Simulation summary

QSGW predicts that trigonal AlSiO$_{3}$ [P$\bar{3}$1m] (+0.5% biaxial strain parallel to (0001)) has a calculated direct gap E$_{g}$,dir of 9.438 eV.

DD-PBE0 gives tetragonal Pb$_{4}$Ga$_{4}$GeS$_{12}$ [P$\bar{4}$2$_{1}$c] a calculated direct gap E$_{g}$,dir of 3.336 eV. Experimentally, it has a band gap of 2.28 eV (optical absorption edge).

PBE0 gives hcp krypton [P6$_{3}$/mmc] (at p = 1.5 GPa) a calculated direct gap E$_{g}$,dir of 9.473 eV. When Kr (Fm-3m) at ambient pressure is measured, the band gap is 11.6 eV (exciton series limit in absorption and reflection).

DFT-HSE06 predicts that gamma-trisilicon tetranitride (+0.8% uniaxial deformation along [110]) has a calculated direct gap E$_{g}$,dir of 4.684 eV, a harmonic mean of the directional hole effective masses of 0.713 mₑ, an elastic strain energy of 1.034 meV per atom and a stress along the uniaxial loading direction (positive for tension) of 5.304 GPa. In the lab, unstrained Si3N4 (cubic spinel, Fd-3m) shows a band gap of 4.8 eV (powder, soft X-ray absorption and emission spectroscopy).

sX-LDA gives wurtzite-stannite copper cadmium germanium sulfide [Pmn2$_{1}$] a calculated direct gap E$_{g}$,dir of 1.817 eV. Measurements on it find a band gap of 2.04 eV (powder, external quantum efficiency edge).

HSE06+D3 gives trigonal InSiTe$_{3}$ [P$\bar{3}$1m] (+1% biaxial strain parallel to (0001)) a calculated direct gap E$_{g}$,dir of 1.318 eV, an elastic strain energy of 1.871 meV per atom and a half-trace of the in-plane stress tensor (compression negative) of 0.946 GPa.

DFT-HSE06 gives triclinic Pb$_{5}$GeO$_{8}$ [P$\bar{1}$] a calculated direct gap E$_{g}$,dir of 3.433 eV.

DFT-HSE06 predicts that monoclinic PbH$_{4}$O$_{2}$Br$_{2}$ [C2/m] has a calculated direct gap E$_{g}$,dir of 4.717 eV.

DFT-HSE06 gives InGa5Al2P2As6 [Fmm2] (-4.5% biaxial strain in the (001) plane) a calculated direct gap E$_{g}$,dir of 1.800 eV.

evGW0@r2SCAN gives Ga5H9 [I4mm] (at 2 GPa) a calculated direct gap E$_{g}$,dir of 4.100 eV and an optical transition energy (median) of 7.059 eV.

evGW@r2SCAN gives trigonal C$_{6}$H$_{10}$O$_{3}$ [P3$_{2}$] (at p = 6 GPa) a calculated direct gap E$_{g}$,dir of 8.581 eV.

vdW-DF predicts that triclinic C$_{14}$H$_{14}$PtO$_{16}$ [P$\bar{1}$] has a calculated direct gap E$_{g}$,dir of 1.588 eV.

SCAN+rVV10 gives magnesium metasilicate post-perovskite [Cmcm] (-3% biaxial strain parallel to (001), zero out-of-plane strain) a calculated direct gap E$_{g}$,dir of 6.767 eV. In the lab, unstrained MgSiO3 (enstatite, Pbca) shows a band gap of 8.8 eV (300 K, normal-incidence specular reflectance).

r2SCAN+SOC gives tetragonal LuOI (lutetium oxide iodide) [P4/nmm] a calculated direct gap E$_{g}$,dir of 3.637 eV.

HSE06+D3(BJ) predicts that monoclinic C$_{4}$H$_{4}$N$_{6}$S$_{2}$ [C2/c] has a calculated direct gap E$_{g}$,dir of 4.810 eV.

DFT-HSE06 gives rhombohedral In$_{2}$PbZrO$_{6}$ [R3] (at the lattice parameters of Sc$_{2}$PbZrO$_{6}$) a calculated direct gap E$_{g}$,dir of 4.185 eV and an optical transition energy (median) of 8.331 eV.